PBEsol predicts that Zn₄MgO₅ (space group R3̄m) (biaxially strained by -0.5% in the (0001) plane) has a volume per atom of 9.6 Å3/atom. LDA predicts that cubic boron monophosphide (biaxially strained by +1.5% in the (001) plane) has an elastic strain energy of 6.245 meV atom⁻¹ and a mean biaxial stress (tension positive) of 5.756 GPa. r2SCAN+D3(BJ) gives TaSr₃LiO₆ (space group R3̄c) a Voigt–Reuss–Hill shear modulus of 54.59 GPa, a Young's modulus E in the Hill approximation of 139.6 GPa, a C11 of 194.0 GPa, a C12 of 84.64 GPa and a C13 of 49.84 GPa. SevenNet-0+D3(BJ) (machine-learned potential) predicts that CrMoS₄ (space group P6̄m2) (+2.4% biaxial (0001) strain at constant perpendicular cell length) (remark: without LO-TO splitting) has a highest phonon wavenumber at q = 0 (without LO–TO splitting) of 422 1/cm. GLLB-SC gives beta-cadmium indium selenide (space group I4̄) a calculated lowest direct bandgap of 1.996 eV. In the lab, CdIn2Se4 (I-4) shows a smallest direct gap of 1.49 eV (β, absorption edge). GFN1-xTB (tight binding) predicts that Ga₂InN₃ (space group Cm) (biaxially strained by +1.5% in the (001) plane) has an elastic strain energy of 3.534 meV atom⁻¹ and a mean biaxial stress (tension positive) of 2.562 GPa. PBE gives VNb2N3 (space group C2/m) a calculated bandgap energy of 0.00 eV. SevenNet-0+D3(BJ) (machine-learned potential) predicts that cubic NaTaO3 (space group Pm-3m) (+3% uniaxial strain along [001]) has an elastic strain energy of 13.15 meV atom⁻¹ and a σ_uniaxial (tensile > 0) of 10.84 GPa. PET-OMat-S (machine-learned potential) gives PtPdAuIn (space group Pmm2) a volume per atom of 17.2 Å3/atom. PBEsol predicts that cassiterite (tin(IV) oxide) (biaxially strained by -2% in the (110) plane) (remark: without LO-TO splitting) has a highest phonon wavenumber at q = 0 (without LO–TO splitting) of 784 1/cm. As measured, unstrained SnO2 (rutile, P42/mnm) has a highest zone-centre phonon of 782 cm⁻¹ (single crystal, B2g). MACE-MPA-0 (machine-learned potential) gives wurtzite cadmium monosulfide a volume per atom of 26.3 Å3/atom. In the lab, it shows a volume of 25.12 Å³/atom (diffraction). rev-vdW-DF2 gives Cd₄S₂SeTe (space group P4mm) (remark: doubtful) a volume per atom of 24.3 Å3/atom.